Computed values

* monoclinic Ac2MnInO6 (C2/m): r2SCAN+U magnetisation 0.34 T
* monoclinic AgSn2Sb3 (Cc): r2SCAN+rVV10 volume 33.6 Å³/atom
* monoclinic Fe2P3S (Pm): r2SCAN meta-GGA net moment 0.06 μB/atom
* cubic Li23Sr6 (Fm-3m): r2SCAN meta-GGA volume 28.7 Å³/atom; vs measured: volume 29.39 Å³/atom (diffraction)
* tetragonal AgAu6Zn4 (I-42m): r2SCAN meta-GGA reflectance (450 nm) 78 %, reflectance (550 nm) 82 %, reflectance (633 nm) 82 %, reflectance (650 nm) 82 %
* orthorhombic FrCrF5 (Pnma): r2SCAN+U net moment 0.00 μB/atom
* trigonal Rb3Pb2MnF9 (P-3m1): r2SCAN+U nearest neighbours (Mn–F) 2.11 Å, nearest neighbours (Pb–F) 2.38 Å, nearest neighbours (Rb–F) 3.23 Å
* B11 TiAg: r2SCAN meta-GGA mean Bader charge (Ti) 0.76 e, mean Bader charge (Ag) -0.74 e
* ScPd (Pm-3m): r2SCAN meta-GGA shear modulus 39.6 GPa, Young's modulus 107 GPa, Poisson ratio 0.35, density 7.03 g/cm³, hydrostatic bulk modulus 122 GPa, universal anisotropy index 0.07
* SrMgIn3 (I-4m2): r2SCAN meta-GGA mean Bader charge (Sr) 1.39 e, mean Bader charge (Mg) 1.41 e, mean Bader charge (In) -0.93 e
* trigonal SrInUBr6 (P-31c): r2SCAN+U electrons per atom (filled shells, In 5s) 2.0, band centre from the valence band top (filled shells, In 5s) -3.37 eV, electrons per atom (filled shells, In 5p) 0.7, electrons per atom (filled shells, U 6d) 1.7, electrons per atom (filled shells, U 5f) 3.2, band centre from the valence band top (filled shells, U 5f) -0.07 eV
* YMgSi3 (Cmcm): r2SCAN meta-GGA elastic constant (C11) 116 GPa, elastic constant (C12) 45.4 GPa, elastic constant (C13) 58.3 GPa, elastic constant (C22) 103 GPa, elastic constant (C23) 71.0 GPa, elastic constant (C33) 174 GPa
* AuSb2P (Cm): r2SCAN meta-GGA calculated band gap 0.00 eV
* orthorhombic Ru5CuGa6 (Immm): r2SCAN meta-GGA nearest neighbours (Ru–Ga) 2.52 Å, nearest neighbours (Cu–Ga) 2.65 Å
* cubic double perovskite La2CoFeO6: r2SCAN+U energy of formation -2.68 eV/atom
* tetragonal ScTi2PtN (I4/mcm): r2SCAN meta-GGA calculated band gap 0.00 eV
* trigonal CdMnSe2 (P3m1): r2SCAN+rVV10 volume 26.5 Å³/atom
* C4H12Cl4FeP (P63mc): r2SCAN+rVV10 calculated least direct gap 2.34 eV
* anhydrous carnotite (KUVO6): r2SCAN meta-GGA calculated band gap 2.38 eV
* monoclinic Ba2ZnSi2 (C2/m): r2SCAN meta-GGA states at the Fermi level per eV per atom of its element (Ba 5d) 0.81, states at the Fermi level per eV per atom of its element (Zn 3d) 0.008, states at the Fermi level per eV per atom of its element (Si 3p) 0.26
* monoclinic CsRbNaBP2 (C2/m): r2SCAN+rVV10 energy above hull 6 meV/atom, cohesive energy 3.23 eV/atom, density 2.89 g/cm³
* monoclinic Sr2PdBi2 (C2/m): r2SCAN+rVV10 volume 30.3 Å³/atom
* hexagonal molybdenum ditelluride (P6_3mc): r2SCAN+rVV10 bulk over shear modulus 1.78, longitudinal sound speed 2.97 km/s, transverse sound speed 1.69 km/s, mean sound speed 1.87 km/s, Debye temperature 188 K, minimum lattice thermal conductivity 0.40 W/(m K)
* monoclinic Ba6Pd3Au (P2_1/m): r2SCAN meta-GGA resistivity times mean free path along worst axis 79.0 ×10⁻¹⁶ Ω m²
* Zr2Cu2Sn (Cmmm): r2SCAN meta-GGA volume 18.0 Å³/atom
* tetragonal Ni4FeS4 (I-42m): r2SCAN meta-GGA plasma frequency 2.91 eV, rms Fermi velocity 2.85 ×10⁵ m/s, resistivity times mean free path 17.9 ×10⁻¹⁶ Ω m², lowest plasma frequency 2.80 eV, highest plasma frequency 2.96 eV, resistivity times mean free path along best axis 16.6 ×10⁻¹⁶ Ω m²
* NbO2F (P212121): r2SCAN meta-GGA energy of formation -3.05 eV/atom
* C6H6NO6PZn (P21/m): r2SCAN+SOC valence spin splitting 0.00 meV, valence spin splitting coefficient α 0.00 eV Å, conduction spin splitting 0.00 meV, conduction spin splitting coefficient α 0.00 eV Å
* rhombohedral Li2CoMn3O8 (R-3m): r2SCAN+U shear modulus 68.9 GPa, Young's modulus 175 GPa, Poisson ratio 0.27, density 4.36 g/cm³, hydrostatic bulk modulus 122 GPa, universal anisotropy index 0.74
* tetragonal Sm2Hf2O5S2 (I4/mmm): r2SCAN shifted to the HSE06 gap refractive index at long wavelengths 2.19, electronic permittivity 4.79, refractive index at 589 nm 2.26, birefringence at long wavelengths 0.006, birefringence at 589 nm 0.013, Abbe number 25
* monoclinic Ni2Cu2Ga (C2/m): r2SCAN meta-GGA plasma frequency 6.47 eV, rms Fermi velocity 5.90 ×10⁵ m/s, resistivity times mean free path 7.21 ×10⁻¹⁶ Ω m², lowest plasma frequency 6.29 eV, highest plasma frequency 6.62 eV, resistivity times mean free path along best axis 6.90 ×10⁻¹⁶ Ω m²
* triclinic C24H18Cl2N2PdS2 (P-1): r2SCAN+rVV10 field gradient Vzz (N) -8.09 ×10²¹ V/m², field gradient's asymmetry (N) 0.29, quadrupole coupling size (N) 4.00 MHz, highest NQR line (N) 3.29 MHz, field gradient Vzz (S) -16.8 ×10²¹ V/m², field gradient's asymmetry (S) 0.68